HfNb2Mo3N6 (space group P-6m2) (P-6m2 ordering, 17% unlike pairs) was studied in DFT-PBEsol, where its density equals 9.917 g/cm³, its mean distance to the nearest neighbour equals 2.159 Å, its lattice constant a equals 2.951 Å and its lattice constant c equals 32.69 Å. Ga2InN3 (space group P-3m1) was studied in DFT-PBEsol, where its density equals 7.842 g/cm³, its mean distance to the nearest neighbour equals 2.160 Å, its lattice constant a equals 3.087 Å, its lattice constant c equals 7.601 Å and its mean distance from the Ga site to its 6 nearest neighbours equals 2.142 Å. WTaSe2Te2 (space group P-6m2) was studied in r²SCAN+D3(BJ), where its density equals 9.096 g/cm³, its mean distance to the nearest neighbour equals 2.665 Å, its lattice constant a equals 3.474 Å, its lattice constant c equals 13.59 Å and its mean distance from the Ta site to its 6 nearest neighbours equals 2.759 Å. Within DFT-PBEsol, NbPtSi2 (space group Pmmm) is found to have a density of 9.955 g/cm³, a mean distance to the nearest neighbour of 2.651 Å, a lattice constant a of 3.238 Å, a lattice constant b of 4.199 Å, a lattice constant c of 4.223 Å and a mean distance from the Nb site to its 12 nearest neighbours of 2.763 Å. TaWC2 (space group R-3m) was studied in DFT-PBEsol, where its density equals 15.22 g/cm³, its mean distance to the nearest neighbour equals 2.192 Å, its lattice constant a equals 3.110 Å, its lattice constant c equals 15.19 Å and its mean distance from the W site to its 6 nearest neighbours equals 2.186 Å. ScCuO2 (space group P3m1) was studied in DFT-PBE, where its density equals 4.871 g/cm³, its mean distance to the nearest neighbour equals 2.024 Å, its lattice constant a equals 3.202 Å, its lattice constant c equals 5.393 Å and its mean distance from the O site to its first shell of neighbours equals 2.103 Å. HfTa2NbN4 (space group P2/m) was studied in DFT-PBEsol, where its density equals 13.36 g/cm³, its mean distance to the nearest neighbour equals 2.193 Å, its lattice constant a equals 5.399 Å, its lattice constant b equals 3.115 Å, its lattice constant c equals 5.404 Å and its β of the conventional cell equals 109.5 °. Within DFT-PBE, AlGaAs2 (space group Ima2) is found to have a density of 4.328 g/cm³, a mean distance to the nearest neighbour of 2.483 Å, a lattice constant a of 8.118 Å, a lattice constant b of 8.117 Å and a lattice constant c of 11.48 Å. HTiS2 (space group Cmcm) was studied in DFT-PBEsol, where its density equals 3.198 g/cm³, its mean distance to the nearest neighbour equals 2.008 Å, its lattice constant a equals 3.419 Å, its lattice constant b equals 14.37 Å, its lattice constant c equals 4.778 Å and its mean distance from the Ti site to its 6 nearest neighbours equals 2.428 Å. As measured, MgIn2Se4 (R-3m) has a = 4.03, c = 39.7 Å. Within PBE+D3(BJ), MgIn2Se4 (space group R-3m) is found to have a density of 4.998 g/cm³, a mean distance to the nearest neighbour of 2.583 Å, a lattice constant a of 4.070 Å, a lattice constant c of 39.58 Å and a shortest distance from In to another atom of 2.515 Å. Experiment gives unstrained KNbO3 (cubic perovskite, Pm-3m) a density of 4.634 g/cm³ (calculated from crystal structure). KNbO3 (space group Pm-3m) ((001) plane strained biaxially by +2.25%) was studied in DFT-PBEsol, where its density equals 4.550 g/cm³, its mean distance to the nearest neighbour equals 2.174 Å, its shortest distance from K to its first shell of neighbours equals 2.840 Å, its longest distance from K to its first shell of neighbours equals 2.882 Å and its strain normal to the (001) plane equals -0.781 %. WSnS4 (space group P-3m1) was studied in PBE+D3(BJ), where its density equals 6.111 g/cm³, its mean distance to the nearest neighbour equals 2.499 Å, its lattice constant a equals 3.359 Å, its lattice constant c equals 23.97 Å and its mean distance from the Sn site to its 6 nearest neighbours equals 2.542 Å.